Computed values

## Hf4Nb4TlGe8Sb4Te4 (Cmmm)
r²SCAN+rVV10 results
ΔEf: -0.56 eV per atom

## orthorhombic BeRh₂O₄ (103) (No. 62)
r²SCAN results
surface energy σ: 1.67 J m⁻²

## orthorhombic Mn₄FeCo₃ (No. 71)
r²SCAN results
rigidity modulus: 94 GPa
Young modulus: 233 GPa

## cubic Ca₃MgSe₄ (No. 221)
r²SCAN+rVV10 results
K0: 56 GPa

## orthorhombic TiNi₂Pt (No. 63)
r²SCAN results
rigidity modulus: 110 GPa
Young modulus: 283 GPa

## cubic Be₃₁InTe₃₂ (No. 215)
r²SCAN results
ΔEf: -0.43 eV per atom

## triclinic LiY₇Ni₇TiF₄₀ (No. 1)
r²SCAN+U results
ΔEf: -3.47 eV per atom

## tetragonal NaLiGd₂Mg₂Si₂O₈F₄ (No. 142)
r²SCAN results
energy relative to the most stable decomposition products: -2 meV atom⁻¹

## monoclinic Mg₃RuI₈ (No. 10)
HSE06+D3 results
theoretical band-gap energy: 2.76 eV

## NaPdF3 (Pnma)
r²SCAN, with faces that a learned potential relaxed and DFT didn't results
E_f (5 nm NP, from slabs relaxed by MLIP, not DFT): -1.975 eV per atom

## monoclinic gallium niobate (No. 12)
HSE06 results
net magnetization: 0.00 Bohr magnetons per atom

## pyrite-type magnesium peroxide
r²SCAN+rVV10 results
mean atomic volume: 9.3 Å3/atom

## cubic Ba₂U₂O₇ (No. 227)
r²SCAN results
K0: 118 GPa

## monoclinic Zn₆BeAl₁₀GeO₂₄ (No. 5)
r²SCAN results
D_calc: 4.75 g/cm³
E_coh: 5.58 eV per atom

## monoclinic InGeSiSb (No. 9)
r²SCAN results
ΔEf: 0.01 eV per atom

## triclinic MnCoB₂ (No. 2)
r²SCAN results
maximum local magnetic moment: 2.15 μ_B
magnetic polarization J: 0.00 T
unsigned degree of spin polarisation at EF: 0.00 %
ferromagnetic stabilization energy relative to the lowest competing magnetic order: -8 meV per magnetic atom
observed: Co0.5Mn0.5B (alloy, Pnma): saturation moment per atom = 0.4245 μB (VSM)

## monoclinic LiY₂FeO₆ (No. 14)
r²SCAN+rVV10 results
D_calc: 5.36 g/cm³
energy relative to the most stable decomposition products: -61 meV atom⁻¹
E_coh: 6.09 eV per atom

## hexagonal thallium(I) orthovanadate (No. 173)
DD-RSH-CAM with spin-orbit coupling results
theoretical band-gap energy: 3.71 eV

## tetragonal CaNi₉O₁₀ (No. 123)
r²SCAN+U+rVV10 results
mean atomic volume: 9.5 Å3/atom

## tetragonal YZrBi (No. 139)
r²SCAN+rVV10 results
D_calc: 8.20 g/cm³
energy relative to the most stable decomposition products: 53 meV atom⁻¹
E_coh: 5.00 eV per atom
DOS at EF: 0.80 per eV per atom

## hexagonal lanthanum phosphide (202̄3) (No. 194)
r²SCAN results
surface energy σ: 0.90 J m⁻²

## Rb4AsBr3 (P21), (001) surface
r²SCAN+rVV10 results
surface energy σ: 0.15 J m⁻²

## Ba2ZnO3 (Immm)
r²SCAN+rVV10 results
ΔEf: -2.40 eV per atom

## tetragonal CsGaSb₂ (No. 136)
HSE06 results
theoretical band-gap energy: 1.62 eV